Calculated properties

HfO<sub>2</sub> (hafnium dioxide) (space group P4<sub>2</sub>/nmc), temperature: 300 / Boltzmann equation in the hybrid HSE06 / mean lattice thermal conductivity at 300 K by the Boltzmann equation in HSE06 4.13 W/(m K) / lattice thermal conductivity in its worst direction at 300 K by the Boltzmann equation in HSE06 3.76 W/(m K) / ratio of the best direction's lattice thermal conductivity to the worst's at 300 K by the Boltzmann equation in HSE06 1.15 / mean width of the phonons, as a share of their frequency, at 300 K by the Boltzmann equation in HSE06 7.01 % / share of the lattice thermal conductivity that is tunnelling between modes at 300 K by the Boltzmann equation in HSE06 10.91 %; vs lab value: HfO2 (monoclinic, P21/c): thermal conductivity = 1.67 W/(m K) (311 K)
LaRhCd<sub>3</sub> (space group P2<sub>1</sub>/m) / r²SCAN / London penetration depth without defects in r2SCAN, with any correction for spin-orbit coupling 75 nm / coherence length without defects in r2SCAN, with any correction for spin-orbit coupling 2501 nm / product of λ and the phonons' mean square energy in r2SCAN, with any correction for spin-orbit coupling 42 meV² / logarithmic mean energy of the phonons that couple in r2SCAN, with any correction for spin-orbit coupling 8.2 meV
CsSbS<sub>2</sub> (space group P2<sub>1</sub>/c) / r²SCAN / volume 33.8 Å³/atom; vs lab value: volume = 32.64 Å³/atom (diffraction)
CsEr<sub>2</sub>Cu<sub>3</sub>S<sub>5</sub> (space group Cmcm) / HSEsol (remark: 4f levels left out) / computed least direct gap 2.45 eV / computed band gap with spin-orbit coupling 2.43 eV
RbY<sub>3</sub>Te<sub>4</sub> (space group P6<sub>3</sub>/mmc) / GGA-PBEsol / volume 31.7 Å³/atom
rock-salt indium(III) nitride (space group Fm-3m) / HSE06 with spin-orbit coupling where it matters, at 300 K / density-of-states mass of the electrons in HSE06 0.10 mₑ
BaCuN (space group C2/c) / r²SCAN / volume 20.7 Å³/atom; vs lab value: volume = 20.67 Å³/atom (diffraction)
ScPt<sub>5</sub>Al<sub>2</sub>(1 1 6) surface (space group I4/mmm) / r²SCAN / surface energy 1.81 J/m2
ZnAl<sub>2</sub>Te<sub>4</sub> (zinc aluminum telluride) (space group I-4) / r2SCANh (remark: without LO-TO splitting) / top optical phonon 330 cm-1
K<sub>2</sub>Zn<sub>6</sub>O<sub>7</sub> (space group P4<sub>2</sub>/mnm) / r2SCANh / net moment 0.00 μB/atom
Fe<sub>6</sub>RhSi(0 0 1) surface (space group P4/mmm) / r²SCAN / surface energy 2.15 J/m2
InGa<sub>4</sub>Sb<sub>5</sub> (space group Imm2) / r2SCAN+rVV10 / shear modulus 32 GPa / Young's modulus 79 GPa
fergusonite LaNbO4 (space group C2/c) / r2SCANh / volume 13.9 Å³/atom; vs lab value: volume = 13.85 Å³/atom (diffraction)
Ca<sub>3</sub>Au (space group Pm-3m) / r²SCAN / volume 29.7 Å³/atom; vs lab value: Ca3Au (Pnma): volume = 33.03 Å³/atom (diffraction)
Y3VO6 (space group Cmc21) / r2SCAN+U (remark: the magnetic order is undecided) / net moment 0.20 μB/atom
VO(AsO<sub>4</sub>) (vanadyl arsenate) (space group Cc) / DD-r2SCANH with spin-orbit coupling / computed band gap 4.50 eV
Y<sub>4</sub>InTe<sub>3</sub>(2 0 1) surface (space group Cmmm) / r2SCAN+rVV10 / surface energy 0.67 J/m2
KTbO2 (space group P63/mmc) / HSE (remark: 4f levels left out) / computed band gap 5.60 eV
BiAlTeO<sub>6</sub> (space group P-31c) / r2SCAN+rVV10 / bulk modulus 159 GPa
wurtzite-stannite Ag<sub>2</sub>HgSnSe<sub>4</sub>(1 2 0) surface / r2SCAN+rVV10 (remark: perhaps lowered by a distortion) / surface energy 0.29 J/m2
YPd2Al (space group P63/mmc) / r²SCAN / resistivity at 300 K of a square wire 8 nm wide in r2SCAN, with any correction for spin-orbit coupling 24.3 μΩ cm / Drude lifetime of the electrons at 300 K in r2SCAN, with any correction for spin-orbit coupling 11.1 fs / phonon-limited resistivity at 77 K by Ziman's formula in r2SCAN, with any correction for spin-orbit coupling 2.74 μΩ cm / plasma energy in r2SCAN, with any correction for spin-orbit coupling 5.17 eV / rise of the phonon-limited resistivity with temperature at 300 K in r2SCAN, with any correction for spin-orbit coupling 0.360 % per K / ratio of the highest to the lowest resistivity by direction in r2SCAN, with any correction for spin-orbit coupling 1.71
Sc<sub>2</sub>SnO<sub>5</sub> (space group Cmc2<sub>1</sub>) / HSE / lattice thermal conductivity along a at 300 K by the Boltzmann equation in HSE06 15.03 W/(m K) / lattice thermal conductivity along b at 300 K by the Boltzmann equation in HSE06 12.14 W/(m K) / lattice thermal conductivity along c at 300 K by the Boltzmann equation in HSE06 15.59 W/(m K) / free path beyond which half of the heat is carried at 300 K by the Boltzmann equation in HSE06 93.4 nm / mean lattice thermal conductivity with one isotope of each element at 300 K by the Boltzmann equation in HSE06 14.37 W/(m K) / share of the heat-carrying phonons' scattering that is by four-phonon collisions at 300 K by the Boltzmann equation in HSE06 4.7 %
LaBO<sub>3</sub> (lanthanum orthoborate) (space group Pnma) / HSE06 with independent particles, at long wavelengths / long-wave birefringence by independent particles on HSE06's bands 0.066 / long-wave refractive index by independent particles on HSE06's bands 1.81; vs lab value: refractive index = 1.882 (at 589 nm, greatest principal value)
NbIn (space group P4/mmm) / r²SCAN / density 8.87 g/cm³ / energy above competing phases 87 meV/atom / cohesive energy 4.44 eV/atom / states at Fermi level 0.58 per eV per atom